Formula  Symmetry  System  Method  Remark  Theoretical band gap [eV]  experiment
AuMgBi  F-43m  at p = 3 GPa  HSE03  -  0.00  -
CuZnIn  F-43m  lattice parameters set to PtZnIn values  SCAN  -  0.00  -
GaSb  R-3m  +1% uniaxial strain along [0001]  HSE12s  -  0.45  unstrained GaSb (zincblende, F-43m): band gap = 0.67 eV (300 K)
LiAgB2S4  I-4  -  HSE06 hybrid DFT  -  3.03  -
MoSi2-type Au2Al  -  -0.5% equibiaxial strain in (001)  HSE06 hybrid DFT  -  0.00  unstrained Au2Al (phase not stated): band gap = 0 eV (metallic, no gap)
In4Al2PSb5  P3m1  -3% equibiaxial strain in (0001)  r2SCAN+SOC  doubtful: so small a gap may close between the k-points  0.06  -
ordered Cs0.25K0.75H  I4/mmm  +0.8% equibiaxial strain in (001)  HISS  -  3.97  -
4H-ZnS  P63mc  +2.4% biaxial strain in the (0001) plane  GLLB-SC  -  3.48  unstrained ZnS (4H, P63mc): band gap = 3.85 eV
SrMgZn2F8  Cmmm  +1.6% equibiaxial strain in (001)  B1WC  -  6.71  -
Zn2PN3  Cmc21  -1% equibiaxial strain in (010)  SCAN+rVV10  -  3.16  unstrained Zn2PN3 (Cmc21): band gap = 4.2 eV (powder, N K-edge X-ray emission and absorption spectroscopy)
PNO  I212121  -  HSE06 hybrid DFT  -  6.80  -
TiWS2Se2  Cm  -  r2SCAN+rVV10  -  0.00  -
ScInN2  R-3m  at 9 GPa  DD-RSH-CAM  -  3.36  -
Ni7Al  I4/mmm  -  HSE06 hybrid DFT  -  0.00  -
Mg3BN3 (magnesium boron nitride)  P4/mmm  at p = 10 GPa  B1WC  -  1.24  -
Cd3N2 (cadmium nitride)  P-3m1  lattice parameters set to Ca3N2 values  EV93  -  0.00  -
HfTi4S4Se6  P3m1  -3.6% [1-100] uniaxial strain, lateral dimensions fixed  r2SCAN+D3(BJ)  -  0.00  -
FeCo3S4  I-42m  -  DFT-LDA  -  0.00  -
Ag4Zn2Si2Se3S5  P1  +4.5% uniaxial deformation along [100]  evGW@r2SCAN  -  2.60  -
HfPd5  Cmmm  lattice parameters set to TiPd5 values  mBEEF  -  0.00  -
InGa5N6  P3m1  -  HSE06 hybrid DFT  -  1.89  -
HfZrCN  Pmm2  -  DFT (PBEsol)  -  0.00  -
Mg2CuN2  C2/m  -  HSE06 hybrid DFT  -  1.34  -
GeSnS2Te2  P3m1  -  rVV10  -  0.00  -
Ag4Al  Immm  -  HSE12s  -  0.00  -
ordered Mg0.5Zn0.5Te  P-4m2  +2.4% uniaxial deformation along [001]  DD-r2SCANH  -  2.81  -
Lu2C3N6  R-3c  -  HSE06 hybrid DFT  -  5.43  -
VGeO4  I-4  -1% uniaxial deformation along [001]  HISS  -  4.01  -
BeCd4S5  I-4m2  -  B1WC  -  2.29  -
ordered Ba0.5Sr0.5O  P4/mmm  -  DFT (PBEsol)  -  2.04  -
MgInAlTe4  I-4  -1% uniaxial deformation along [100]  HSE06 hybrid DFT  -  2.20  -
NbS2 (niobium disulphide)  P63/mmc  -  optB86b-vdW  -  0.00  NbS2 (phase not stated): band gap = 0 eV (a metal, no gap)